DFT results

WC predicts that orthorhombic CsO (caesium peroxide) (space group Immm) has an orientationally averaged effective hole mass (harmonic average) of 1.512 m₀.

PBE gives w-boron nitride (at 2 GPa) a volume of 5.9 Å^3/atom. In the lab, BN (F-43m) at ambient pressure shows a volume of 5.91 Å³/atom (diffraction).

PBEsol gives 4H-carborundum (at 5 GPa) (remark: without LO-TO splitting) a highest optical phonon frequency at Γ of 926 cm-1. When SiC (3-layer polytype, F-43m) at ambient pressure is measured, the highest zone-centre phonon is 795 cm⁻¹ (Raman).

PET-OMat-S (machine-learned potential) predicts that monoclinic Ge2STe (space group Pm) ((001)-plane biaxial strain: +0.8%) has an energy difference ΔE with respect to the unstrained lattice of 0.780 meV atom⁻¹ and an average in-plane stress (σ_xx + σ_yy)/2 (tensile > 0) of 0.562 GPa.

PBE gives a sheet of MoS4W (biaxial in-plane strain ε = -1.5%) an electron affinity (EA) of 3.95 eV.

PBEsol+D3(BJ) gives trigonal In4S3Se (space group P3m1) an orientationally averaged effective hole mass (harmonic average) of 0.191 m₀.

LAK predicts that monoclinic B3O6Sc (space group C2) has an orientationally averaged effective hole mass (harmonic average) of 2.198 m₀.

MS2 gives rhombohedral Ga2RuSc4Zn (space group R-3m) a DOS near E_F (about ±0.2 eV) of 0.445 states/eV per atom.

LDA gives cubic AlB3P4 (space group P-43m) (+4.5% strain applied along the [111] axis) an orientationally averaged effective hole mass (harmonic average) of 0.311 m₀, an energy difference ΔE with respect to the unstrained lattice of 22.12 meV atom⁻¹ and a stress along the uniaxial loading direction (positive for tension) of 11.78 GPa.

SevenNet-l3i5 (machine-learned potential) gives rhombohedral CoPSe3 (space group R-3) (remark: doubtful: it includes the strain energy of another functional's geometry) an E_form of -0.14 eV per atom.

PBEsol gives tetragonal AlNbO4 (aluminum orthoniobate) (space group P-4m2) (in the unit cell of TiNbO4) a calculated E_g (direct) of 1.898 eV.

rev-vdW-DF2 predicts that SnGeO2 (space group Cmc21) has a calculated E_g (direct) of 2.150 eV.

PBE+D3(BJ) predicts that Hf2ZrS6 (space group P-3m1) (-0.75% uniaxial strain along [1-100]) has a calculated band gap of 0.71 eV.

PBEsol predicts that monoclinic Ge2PdPt3Si2 (space group Pm) (+1.6% strain applied along the [100] axis) has a volume of 15.6 Å^3/atom.

PBEsol predicts that Li3Ag3Sn2 (space group Pmm2) (+1% biaxial strain in the (001) plane) has a maximum distance from Li to its first-shell neighbors of 3.025 angstrom and an out-of-plane strain ε_⊥ for the (001) orientation of -0.887 %.

PBE gives cubic Ga3N4Ti (space group Pm-3m) a DOS near E_F (about ±0.2 eV) of 0.284 states/eV per atom.